We ran DFT (PBEsol) on C substituting for N (site 4 of 5) in Sc3GaAlN5 in R3m (1 in 20) and found that its energy of substitution is 3.77 eV.
We ran DFT (r2SCAN) on a scandium substitutional on calcium in Ca1 Cu2 O3 in Pmmn (1 in 8) and found that its a is 4.150 angstrom, its b is 9.852 angstrom, its lattice constant c is 3.528 angstrom, its average distance from the dopant site to its 6 nearest neighbors is 2.147 angstrom and its volume change per atom is -1.534 %.
We ran DFT (PBEsol) on Y3Ag2In in P4/mmm and found that its lowest ω_opt(Γ) (< 0 if imaginary) is 65.76 1/cm.
When a (010)-oriented Al1 B2 Ga2 P5 surface in Cm (7.1 Å film) is calculated with DFT (PBEsol), the ionization potential is 5.42 eV.
When a (10-10)-oriented Li1 Se2 Tb1 surface in R-3m (3.5 Å film) is calculated with DFT (PBEsol), the surface energy σ is 0.74 J m-2.
When a (010)-oriented Al1 Ga2 P2 Sb1 surface in Cm (8.0 Å film) is calculated with DFT-LDA, the ionization potential is 5.24 eV.
We ran optB88-vdW on a titanium substitutional on hafnium (next to 9 Hf, 1 Pd and 4 Pt) in Hf4 Pd1 Pt1 in P4/mmm (12.5% Ti) and found that its electronic DOS in a window of about ±0.4 eV centered on the Fermi energy is 0.630 states/eV per atom.
We ran DFT (PBEsol) on Ir1 Pt1 Sc2 in P4/mmm (remark: without LO-TO splitting) and found that its highest-frequency Γ mode without LO–TO splitting is 320 1/cm.
We ran DFT (r2SCAN) on a (001)-oriented chromium(II) bromide surface in P4₂/mnm (3.7 Å film) and found that its electron affinity (EA) is 5.00 eV.
When a (001)-oriented Ir1 Pd1 Sr4 surface in C2/c (6.4 Å film) is calculated with MS-B86bl, the work function φ is 2.37 eV.
We ran DFT (r2SCAN) on a neutral gold vacancy in Al2 Au1 Ti1 in P4/mmm (32-atom cell, from the pure elements) and found that its defect formation enthalpy ΔHf is 2.67 eV.
When Pd substituting for Pt (site 1 of 2) in NbPt3 in I4/mmm (16.7% Pd) is calculated with DFT-LDA, the electronic DOS in a window of about ±0.4 eV centered on the Fermi energy is 0.537 states/eV per atom.
We ran DFT (PBEsol) on Li substituting for Pd (site 1 of 7) in Pd13Au3 in Amm2 (1 in 26) and found that its electronic DOS in a window of about ±0.4 eV centered on the Fermi energy is 1.393 states/eV per atom.
When Al1 Mg1 N1 Y2 in P4/mmm is calculated with hybrid DFT (HSE06), the electronic DOS in a window of about ±0.4 eV centered on the Fermi energy is 0.127 states/eV per atom.
We ran hybrid DFT (HSE06) on a neutral cesium vacancy in Ag1 Cl6 Cs2 Lu1 in Fm-3m (40-atom cell) and found that its calculated largest gap near EF is 5.076 eV, its calculated highest occupied to lowest unoccupied eigenvalue gap is 0.000 eV, its M_tot per cell is 1 μ_B and its max. atomic spin moment ms is 0.097 μ_B.
When a neutral barium vacancy in Ba2 Sr7 in P-31m (27-atom cell) is calculated with DFT (r2SCAN) (remark: doubtful: the moment doesn't fit the electron count, so bands are partly filled on this k-mesh), the M_tot per cell is 8.5 μ_B and the max. atomic spin moment ms is 0.402 μ_B.
When F6 Pb1 Zn1 in R-3 is calculated with hybrid DFT (HSE06), the volume is 15.1 Å3/atom. Experiment gives it a volume of 13.86 Å³/atom (diffraction).
We ran BEEF-vdW on half-Heusler HoPdBi and found that its magnetic moment is 1.19 μB/atom.
We ran DFT (r2SCAN) on a molybdenum substitutional on copper in stannite Cu₂HgSiTe₄ in I-42m (1 in 8) and found that its a is 6.207 angstrom, its lattice constant c is 11.83 angstrom, its average distance from the dopant site to its 4 nearest neighbors is 2.618 angstrom and its volume change per atom is 1.694 %.
When a 2D slab of 1T-platinum diselenide (1 layer) is calculated with rev-vdW-DF2, the electron affinity (EA) is 4.58 eV.
We ran DFT (PBEsol) on a neutral platinum vacancy in Bi1 Pd8 Pt2 in P-1 (33-atom cell) and found that its electronic DOS in a window of about ±0.4 eV centered on the Fermi energy is 1.208 states/eV per atom.
When Bi substituting for Te (site 1 of 2) in Ge6S3SeTe2 in P1 (1 in 4) is calculated with OFR2 (remark: doubtful: it includes the strain energy of another functional's geometry), the energy of substitution is 0.91 eV.
We ran hybrid DFT (HSE06) on a neutral aluminum vacancy in ordered Zr₃In₀.₅Al₀.₅ in Pm-3 (32-atom cell, from the pure elements) (remark: doubtful: it includes the strain energy of another functional's geometry) and found that its defect formation enthalpy ΔHf is 3.88 eV.
When HgZn3Se4 in P3m1 is calculated with r²SCAN+SOC (remark: doubtful: it includes the strain energy of another functional's geometry), the enthalpy of formation is -0.68 eV per atom.
When a (001)-oriented Ag1 La2 Ni1 Zn1 surface in P2₁/m (20.7 Å film) is calculated with DFT (r2SCAN), the work function φ is 2.90 eV.
We ran DFT (PBEsol) on CaLa3Pt2 in Pmc21 and found that its electronic DOS in a window of about ±0.4 eV centered on the Fermi energy is 0.968 states/eV per atom.
When Au4 La1 Y1 in P4/mmm is calculated with mTASK, the electronic DOS in a window of about ±0.2 eV centered on the Fermi energy is 0.381 states/eV per atom.
When a neutral In vacancy in InTeI in C2/m (36-atom cell, from the pure elements) is calculated with SevenNet-0+D3(BJ) (machine-learned potential), the defect formation enthalpy ΔHf is 1.98 eV.
When a (010)-oriented Ge1 Ni1 P3 surface in Cc (21.1 Å film) is calculated with HISS, the calculated bandgap energy is 0.00 eV.
When a neutral Al vacancy in Nb8Al in Fmmm (36-atom cell) is calculated with HSE12s, the electronic DOS in a window of about ±0.4 eV centered on the Fermi energy is 0.936 states/eV per atom.
When a niobium substitutional on vanadium in Pt3 V1 in Pm-3m (1 in 8) is calculated with DFT (PBEsol), the energy of substitution is -0.54 eV.
We ran DFT-LDA on MnFe2Co3Ni4 in Pmm2 (remark: doubtful) and found that its electronic DOS in a window of about ±0.4 eV centered on the Fermi energy is 1.341 states/eV per atom, its spin polarisation in the vicinity of the Fermi level is -32.17 % and its max. atomic spin moment ms is 2.471 μ_B.